DFT results

* InAlO3 (R3c): Boltzmann equation in r2SCAN r2SCAN BTE coherent share of κ_lat at room temperature 2.94 %, ratio of κL in the most conductive direction to that in the least conductive at room temperature (Boltzmann transport, r²SCAN) 1.06, minimum over directions of the r2SCAN lattice thermal conductivity (LTC) at room temperature 12.3 W/m·K, r2SCAN BTE mode-averaged phonon linewidth normalized by frequency at room temperature 1.58 %, directionally averaged lattice thermal conductivity κL at room temperature from the r2SCAN phonon BTE 12.57 W/m·K
* Ca2Si5N8 (Cc, #9): Boltzmann equation in r2SCAN r2SCAN BTE coherent share of κ_lat at room temperature 11.07 %, ratio of κL in the most conductive direction to that in the least conductive at room temperature (Boltzmann transport, r²SCAN) 1.69, minimum over directions of the r2SCAN lattice thermal conductivity (LTC) at room temperature 4.40 W/m·K, r2SCAN BTE mode-averaged phonon linewidth normalized by frequency at room temperature 1.28 %, directionally averaged lattice thermal conductivity κL at room temperature from the r2SCAN phonon BTE 6.25 W/m·K
* cubic GaAs: Boltzmann equation in r2SCAN r2SCAN BTE coherent share of κ_lat at room temperature 0.28 %, ratio of κL in the most conductive direction to that in the least conductive at room temperature (Boltzmann transport, r²SCAN) 1.00, minimum principal component of κph(300 K) from the BTE at the r²SCAN level 44.31 W/m·K, r2SCAN BTE mode-averaged phonon linewidth normalized by frequency at room temperature 0.47 %, directionally averaged lattice thermal conductivity κL at room temperature from the r2SCAN phonon BTE 44.31 W/m·K; vs observed: thermal conductivity 45 W/(m K) (300 K)
* Hf(TeO3)2 (P2_1/c, #14): Boltzmann equation in r2SCAN+rVV10 r2SCAN BTE coherent share of κ_lat at room temperature 27.00 %, ratio of κL in the most conductive direction to that in the least conductive at room temperature (Boltzmann transport, r²SCAN) 1.35, minimum principal component of κph(300 K) from the BTE at the r²SCAN level 1.47 W/m·K, r2SCAN BTE mode-averaged phonon linewidth normalized by frequency at room temperature 3.50 %, direction-averaged lattice thermal conductivity κL at room temperature from dispersion-corrected r2SCAN 1.78 W/m·K
* beta-Ga2Se3 (Cc, #9): Boltzmann equation in r2SCAN r2SCAN BTE coherent share of κ_lat at room temperature 1.59 %, ratio of κL in the most conductive direction to that in the least conductive at room temperature (Boltzmann transport, r²SCAN) 1.45, minimum principal component of κph(300 K) from the BTE at the r²SCAN level 4.43 W/m·K, r2SCAN BTE mode-averaged phonon linewidth normalized by frequency at room temperature 0.98 %, directionally averaged lattice thermal conductivity κL at room temperature from the r2SCAN phonon BTE 5.26 W/m·K; vs observed: Ga2Se3 (phase not stated): thermal conductivity 0.5 W/(m K) (298 K)
* YTa3O9 (P2_1/m, #11): Boltzmann equation in r2SCAN r2SCAN BTE coherent share of κ_lat at room temperature 10.06 %, ratio of κL in the most conductive direction to that in the least conductive at room temperature (Boltzmann transport, r²SCAN) 1.86, minimum principal component of κph(300 K) from the BTE at the r²SCAN level 4.40 W/m·K, r2SCAN BTE mode-averaged phonon linewidth normalized by frequency at room temperature 2.21 %, directionally averaged lattice thermal conductivity κL at room temperature from the r2SCAN phonon BTE 5.87 W/m·K
* FeAlN2 (P-4m2, #115): Boltzmann equation in r2SCAN r2SCAN BTE coherent share of κ_lat at room temperature 0.11 %, r2SCAN BTE mode-averaged phonon linewidth normalized by frequency at room temperature 0.31 %
* Li2ScMgSnSb (P3m1, #156): Boltzmann equation in r2SCAN r2SCAN BTE coherent share of κ_lat at room temperature 8.25 %, r2SCAN BTE mode-averaged phonon linewidth normalized by frequency at room temperature 3.92 %
* Zn4TeSe3 (P-43m, #215): Boltzmann equation in r2SCAN+rVV10 r2SCAN BTE coherent share of κ_lat at room temperature 2.00 %, ratio of κL in the most conductive direction to that in the least conductive at room temperature (Boltzmann transport, r²SCAN) 1.00, minimum principal component of κph(300 K) from the BTE at the r²SCAN level 13.91 W/m·K, r2SCAN BTE mode-averaged phonon linewidth normalized by frequency at room temperature 1.10 %, direction-averaged lattice thermal conductivity κL at room temperature from dispersion-corrected r2SCAN 13.9 W/m·K
* Cs3AlBi2 (P2_1/c, #14): Boltzmann equation in r2SCAN+rVV10 r2SCAN BTE coherent share of κ_lat at room temperature 57.70 %, ratio of κL in the most conductive direction to that in the least conductive at room temperature (Boltzmann transport, r²SCAN) 1.23, minimum principal component of κph(300 K) from the BTE at the r²SCAN level 0.16 W/m·K, r2SCAN BTE mode-averaged phonon linewidth normalized by frequency at room temperature 6.38 %, direction-averaged lattice thermal conductivity κL at room temperature from dispersion-corrected r2SCAN 0.17 W/m·K
* CuCdAlTe3 (Cm, #8): Boltzmann equation in r2SCAN+rVV10 r2SCAN BTE coherent share of κ_lat at room temperature 0.97 %, ratio of κL in the most conductive direction to that in the least conductive at room temperature (Boltzmann transport, r²SCAN) 1.28, minimum principal component of κph(300 K) from the BTE at the r²SCAN level 4.98 W/m·K, r2SCAN BTE mode-averaged phonon linewidth normalized by frequency at room temperature 1.45 %, directionally averaged lattice thermal conductivity κL at room temperature from the r2SCAN phonon BTE 5.53 W/m·K, mean phonon thermal conductivity κph at room temperature and 20 nm grain size calculated using r2SCAN with van der Waals corrections 1.45 W/m·K
* SnGeTe2 (P2_1/m, #11): Boltzmann equation in r2SCAN+rVV10 r2SCAN BTE coherent share of κ_lat at room temperature 4.00 %, ratio of κL in the most conductive direction to that in the least conductive at room temperature (Boltzmann transport, r²SCAN) 4.83, minimum principal component of κph(300 K) from the BTE at the r²SCAN level 0.61 W/m·K, r2SCAN BTE mode-averaged phonon linewidth normalized by frequency at room temperature 1.50 %, directionally averaged lattice thermal conductivity κL at room temperature from the r2SCAN phonon BTE 1.67 W/m·K
* BaLu2O4 (Pnma, #62): Boltzmann equation in r2SCAN r2SCAN BTE coherent share of κ_lat at room temperature 6.00 %, ratio of κL in the most conductive direction to that in the least conductive at room temperature (Boltzmann transport, r²SCAN) 2.34, minimum principal component of κph(300 K) from the BTE at the r²SCAN level 4.68 W/m·K, r2SCAN BTE mode-averaged phonon linewidth normalized by frequency at room temperature 2.10 %, r2SCAN direction-averaged lattice thermal conductivity κL at room temperature 6.97 W/m·K
* stannite-type Cu2CdSiTe4: Boltzmann equation in r2SCAN+rVV10 r2SCAN BTE coherent share of κ_lat at room temperature 1.94 %, ratio of κL in the most conductive direction to that in the least conductive at room temperature (Boltzmann transport, r²SCAN) 1.28, minimum principal component of κph(300 K) from the BTE at the r²SCAN level 4.25 W/m·K, r2SCAN BTE mode-averaged phonon linewidth normalized by frequency at room temperature 1.57 %, direction-averaged lattice thermal conductivity κL at room temperature from dispersion-corrected r2SCAN 5 W/m·K
* BeSeO4 (C222_1, #20): Boltzmann equation in r2SCAN+rVV10 r2SCAN BTE coherent share of κ_lat at room temperature 3.34 %, ratio of κL in the most conductive direction to that in the least conductive at room temperature (Boltzmann transport, r²SCAN) 1.35, minimum principal component of κph(300 K) from the BTE at the r²SCAN level 6.05 W/m·K, r2SCAN BTE mode-averaged phonon linewidth normalized by frequency at room temperature 1.56 %, direction-averaged lattice thermal conductivity κL at room temperature from dispersion-corrected r2SCAN 6.9 W/m·K
* Zn2Pt2SnO8 (Cmc2_1, #36): Boltzmann equation in r2SCAN r2SCAN BTE coherent share of κ_lat at room temperature 3.01 %, lattice thermal conductivity anisotropy κ_max/κ_min at room temperature (r2SCAN) 2.9, minimum over directions of the r2SCAN lattice thermal conductivity (LTC) at room temperature 5.20 W/m·K, r2SCAN average phonon linewidth-to-frequency ratio at room temperature 1.1 %, directionally averaged lattice thermal conductivity κL at room temperature from the r2SCAN phonon BTE 10.68 W/m·K
* InSiS3 (P-31m, #162): Boltzmann equation in r2SCAN+rVV10 r2SCAN BTE coherent share of κ_lat at room temperature 2.67 %, ratio of κL in the most conductive direction to that in the least conductive at room temperature (Boltzmann transport, r²SCAN) 3.24, minimum principal component of κph(300 K) from the BTE at the r²SCAN level 2.13 W/m·K, r2SCAN BTE mode-averaged phonon linewidth normalized by frequency at room temperature 1.87 %, direction-averaged lattice thermal conductivity κL at room temperature from dispersion-corrected r2SCAN 5.3 W/m·K
* AlSb (P6_3mc, #186): Boltzmann equation in r2SCAN r2SCAN BTE coherent share of κ_lat at room temperature 0.09 %, ratio of κL in the most conductive direction to that in the least conductive at room temperature (Boltzmann transport, r²SCAN) 1.18, minimum principal component of κph(300 K) from the BTE at the r²SCAN level 42.99 W/m·K, r2SCAN BTE mode-averaged phonon linewidth normalized by frequency at room temperature 0.17 %, directionally averaged lattice thermal conductivity κL at room temperature from the r2SCAN phonon BTE 48.26 W/m·K; vs observed: AlSb (sphalerite, F-43m): thermal conductivity 60 W/(m K) (300 K)
* MgCd4Te5 (I-4m2, #119): Boltzmann equation in r2SCAN+rVV10 r2SCAN BTE coherent share of κ_lat at room temperature 2.66 %, ratio of κL in the most conductive direction to that in the least conductive at room temperature (Boltzmann transport, r²SCAN) 1.25, minimum principal component of κph(300 K) from the BTE at the r²SCAN level 3.02 W/m·K, r2SCAN BTE mode-averaged phonon linewidth normalized by frequency at room temperature 2.18 %, directionally averaged lattice thermal conductivity κL at room temperature from the r2SCAN phonon BTE 3.52 W/m·K
* Tl2PdAs4Se6S2 (P-1, #2): Boltzmann equation in r2SCAN+rVV10 r2SCAN BTE coherent share of κ_lat at room temperature 25.30 %, ratio of κL in the most conductive direction to that in the least conductive at room temperature (Boltzmann transport, r²SCAN) 2.77, minimum principal component of κph(300 K) from the BTE at the r²SCAN level 0.24 W/m·K, r2SCAN BTE mode-averaged phonon linewidth normalized by frequency at room temperature 4.01 %, direction-averaged lattice thermal conductivity κL at room temperature from dispersion-corrected r2SCAN 0.45 W/m·K
* NaGa3N3H (R3m): Boltzmann equation in r2SCAN r2SCAN BTE coherent share of κ_lat at room temperature 0.83 %, lattice thermal conductivity anisotropy κ_max/κ_min at room temperature (r2SCAN) 7.4, minimum over directions of the r2SCAN lattice thermal conductivity (LTC) at room temperature 6.41 W/m·K, r2SCAN average phonon linewidth-to-frequency ratio at room temperature 0.7 %, directionally averaged lattice thermal conductivity κL at room temperature from the r2SCAN phonon BTE 33.69 W/m·K
* Mg4ZnSe5 (R3m, #160): Boltzmann equation in r2SCAN+rVV10 r2SCAN BTE coherent share of κ_lat at room temperature 0.98 %, maximum-to-minimum directional phonon thermal conductivity ratio at room temperature from vdW-corrected r²SCAN 1.4, lattice thermal conductivity along the least conductive direction at room temperature (dispersion-corrected r2SCAN) 10.8 W/m·K, mean relative phonon linewidth at room temperature (dispersion-corrected r2SCAN) 0.8 %, directionally averaged lattice thermal conductivity κL at room temperature from the r2SCAN phonon BTE 13.62 W/m·K
* CaMg2Bi2 (P-3m1, #164): Boltzmann equation in r2SCAN+rVV10 r2SCAN BTE coherent share of κ_lat at room temperature 1.00 %, ratio of κL in the most conductive direction to that in the least conductive at room temperature (Boltzmann transport, r²SCAN) 1.01, minimum principal component of κph(300 K) from the BTE at the r²SCAN level 5.06 W/m·K, r2SCAN BTE mode-averaged phonon linewidth normalized by frequency at room temperature 1.40 %, direction-averaged lattice thermal conductivity κL at room temperature from dispersion-corrected r2SCAN 5.08 W/m·K; vs observed: thermal conductivity 2.91 W/(m K) (polycrystal, 295 K, less the electrons' part, measured total less Wiedemann-Franz electronic part)
* CsHgSbTe3 (Pbca, #61): Boltzmann equation in r2SCAN r2SCAN BTE coherent share of κ_lat at room temperature 28.00 %, ratio of κL in the most conductive direction to that in the least conductive at room temperature (Boltzmann transport, r²SCAN) 2.03, minimum principal component of κph(300 K) from the BTE at the r²SCAN level 0.21 W/m·K, r2SCAN BTE mode-averaged phonon linewidth normalized by frequency at room temperature 4.50 %, r2SCAN direction-averaged lattice thermal conductivity κL at room temperature 0.34 W/m·K
* NbP2S8 (P-4n2, #118): Boltzmann equation in r2SCAN r2SCAN BTE coherent share of κ_lat at room temperature 13.03 %, r2SCAN BTE mode-averaged phonon linewidth normalized by frequency at room temperature 1.11 %
* HoScS3 (Pnma, #62): Boltzmann equation in r2SCAN r2SCAN BTE coherent share of κ_lat at room temperature 14.46 %, ratio of κL in the most conductive direction to that in the least conductive at room temperature (Boltzmann transport, r²SCAN) 1.22, minimum over directions of the r2SCAN lattice thermal conductivity (LTC) at room temperature 1.90 W/m·K, r2SCAN BTE mode-averaged phonon linewidth normalized by frequency at room temperature 2.71 %, directionally averaged lattice thermal conductivity κL at room temperature from the r2SCAN phonon BTE 2.07 W/m·K
* InAsS4 (I-4, #82): Boltzmann equation in r2SCAN+rVV10 r2SCAN BTE coherent share of κ_lat at room temperature 2.00 %, ratio of κL in the most conductive direction to that in the least conductive at room temperature (Boltzmann transport, r²SCAN) 1.54, minimum principal component of κph(300 K) from the BTE at the r²SCAN level 2.19 W/m·K, r2SCAN BTE mode-averaged phonon linewidth normalized by frequency at room temperature 1.20 %, direction-averaged lattice thermal conductivity κL at room temperature from dispersion-corrected r2SCAN 2.6 W/m·K
* Cs2Sr2SbAsO6 (P-3, #147): Boltzmann equation in r2SCAN r2SCAN BTE coherent share of κ_lat at room temperature 15.20 %, ratio of κL in the most conductive direction to that in the least conductive at room temperature (Boltzmann transport, r²SCAN) 3.48, minimum principal component of κph(300 K) from the BTE at the r²SCAN level 0.46 W/m·K, r2SCAN BTE mode-averaged phonon linewidth normalized by frequency at room temperature 3.22 %, r2SCAN direction-averaged lattice thermal conductivity κL at room temperature 1.23 W/m·K
* 2H-MoS2: Boltzmann equation in r2SCAN+rVV10 r2SCAN BTE coherent share of κ_lat at room temperature 0.06 %, ratio of κL in the most conductive direction to that in the least conductive at room temperature (Boltzmann transport, r²SCAN) 23.06, minimum principal component of κph(300 K) from the BTE at the r²SCAN level 4.34 W/m·K, r2SCAN BTE mode-averaged phonon linewidth normalized by frequency at room temperature 0.19 %, direction-averaged lattice thermal conductivity κL at room temperature from dispersion-corrected r2SCAN 68.0 W/m·K; vs observed: thermal conductivity 52 W/(m K) (298 K, few-layer)
* Ba4Zr3O10 (I4/mmm): Boltzmann equation in r2SCAN r2SCAN BTE coherent share of κ_lat at room temperature 18.35 %, ratio of κL in the most conductive direction to that in the least conductive at room temperature (Boltzmann transport, r²SCAN) 1.70, minimum over directions of the r2SCAN lattice thermal conductivity (LTC) at room temperature 2.10 W/m·K, r2SCAN BTE mode-averaged phonon linewidth normalized by frequency at room temperature 4.94 %, directionally averaged lattice thermal conductivity κL at room temperature from the r2SCAN phonon BTE 3.05 W/m·K
* ZnGa2GeN4 (I-42m, #121): Boltzmann equation in r2SCAN r2SCAN BTE coherent share of κ_lat at room temperature 0.22 %, lattice thermal conductivity anisotropy κ_max/κ_min at room temperature (r2SCAN) 1, minimum over directions of the r2SCAN lattice thermal conductivity (LTC) at room temperature 84.71 W/m·K, r2SCAN average phonon linewidth-to-frequency ratio at room temperature 0.4 %, directionally averaged lattice thermal conductivity κL at room temperature from the r2SCAN phonon BTE 86.00 W/m·K
* beta-BeO: Boltzmann equation in r2SCAN r2SCAN BTE coherent share of κ_lat at room temperature 0.21 %, ratio of κL in the most conductive direction to that in the least conductive at room temperature (Boltzmann transport, r²SCAN) 1.88, minimum principal component of κph(300 K) from the BTE at the r²SCAN level 159.73 W/m·K, r2SCAN BTE mode-averaged phonon linewidth normalized by frequency at room temperature 0.28 %, r2SCAN direction-averaged lattice thermal conductivity κL at room temperature 206.0 W/m·K; vs observed: BeO (P63mc): thermal conductivity 250 W/(m K) (substrate)